WSO2 (space group Cmmm) by PET-MAD-S 1.6 (machine-learned potential) => atomic volume 18.2 A^3/atom
yttrium oxyselenide (Y₂O₂Se) (space group I4/mmm) by SG4 => atomic volume 17.1 A^3/atom
YIr₂P₂ (space group P4/nmm) by DFT-r2SCAN => atomic volume 16.0 A^3/atom
Zn₃CdHg₂O₆ (space group Cm) by DFT-HSE06 => atomic volume 13.0 A^3/atom
MoRu₆Al₅ (space group Immm) by DFT-PBEsol => atomic volume 13.4 A^3/atom
LaY₃Hf₄O₁₄ (space group R3̄m) by DFT-PBEsol => atomic volume 13.0 A^3/atom
HoFe₂B₂ (space group I4/mmm) by MACE-MPA-0 (machine-learned potential) => atomic volume 12.3 A^3/atom
TiNb5Ge3 (space group R3) by DFT-HSE06 => atomic volume 18.0 A^3/atom
V₂Fe₄Ni₃Pt₃ (space group I4/mmm) by SevenNet-0 (machine-learned potential) => atomic volume 12.6 A^3/atom
o-hafnia (space group Pca2₁) by PET-OMAD-S+D3(BJ) (machine-learned potential) => atomic volume 10.8 A^3/atom [observed: HfO2 (P21/c): volume 11.53 Å³/atom (diffraction)]
Au₄Cu₂Zn₃ (space group C2/m) by DFT-r2SCAN => atomic volume 15.0 A^3/atom
Ge7C (space group P-43m) by GFN1-xTB (tight binding) => atomic volume 21.3 A^3/atom
Ti3Zn2Ga (space group P4/mmm) by DFT-r2SCAN => atomic volume 15.3 A^3/atom
Ni2AsSe2 (space group P63/mmc) by rev-vdW-DF2 => atomic volume 16.7 A^3/atom
NaFeO₆I (space group P312) by r2SCAN+rVV10 => atomic volume 12.0 A^3/atom
ScRhCoIn (space group F-43m) by r2SCAN+rVV10 => atomic volume 15.4 A^3/atom